rev-vdW-DF2 gives trigonal AlBN₂ (space group P3m1) a calculated band gap of 1.97 eV.

HSE06 gives rhombohedral Bi₂FeAlO₆ (space group R3) a calculated band gap of 3.14 eV.

PBEsol gives tetragonal Sr₂MnFeO₆ (space group P4/mmm) a calculated band gap of 0.00 eV.

In experiments on Ga0.5In0.5As (alloy, F-43m), the band gap is 0.75 eV. LAK gives rhombohedral InGaAs₂ (space group R-3m) a calculated band gap of 0.00 eV.

Measurements on HfSiO4 (amorphous) find a band gap of 6.0 eV. GW (G0W0 from PBE) predicts that HfSiO4 (space group F-43m) has a calculated band gap of 7.03 eV.

PBEsol predicts that Hf5SiN8 (space group I-4) has a calculated band gap of 1.75 eV.

LDA predicts that trigonal NbRe₃S₄Se₄ (space group P3m1) has a calculated band gap of 0.00 eV.

HSE06@PBE gives tetragonal Ge₂HfSnO₆ (space group I4/m) a calculated band gap of 2.59 eV.

When AlP (F-43m) is measured, the band gap is 2.42 eV (zincblende, 300 K, indirect). RPBE predicts that zinc-blende aluminium phosphide (space group F-43m) has a calculated band gap of 1.75 eV.

B3LYP gives tetragonal HgBi₂TiO₆ (space group P4mm) (P = 6 GPa) a calculated band gap of 3.52 eV.

Experiment gives unstrained Ag (Fm-3m) a band gap of 0 eV (a metal, no gap). SCC-DFTB (tight binding) gives 2H-elemental silver (under biaxial strain of -0.75% in the (11-20) plane) a calculated band gap of 0.00 eV.

HSE06@PBE predicts that monoclinic LiTl₂Bi₃Se₆ (space group C2/m) (under biaxial strain of -0.75% in the (010) plane) has a calculated band gap of 0.76 eV.

PBEsol gives rhombohedral ZnZrH₆ (space group R-3m) (P = 5 GPa) a calculated band gap of 0.00 eV.

Measurements on Ga2AlN3 (alloy, P63mc) find a band gap of 4.09 eV (film, photoluminescence peak). GW (G0W0 from PBEsol) predicts that Ga2AlN3 (space group P3m1) (-1.5% uniaxial strain along [11-20]) has a calculated band gap of 3.80 eV.

PBEsol predicts that orthorhombic IrNi₅Cu₂Al₈ (space group Cmmm) ((001) biaxial strain, ε∥ = +2%, ε⊥ = 0) has a calculated band gap of 0.00 eV.

HSE06 gives LuYO3 (space group P3m1) (-1% biaxial strain in the (0001) plane) a calculated band gap of 6.04 eV.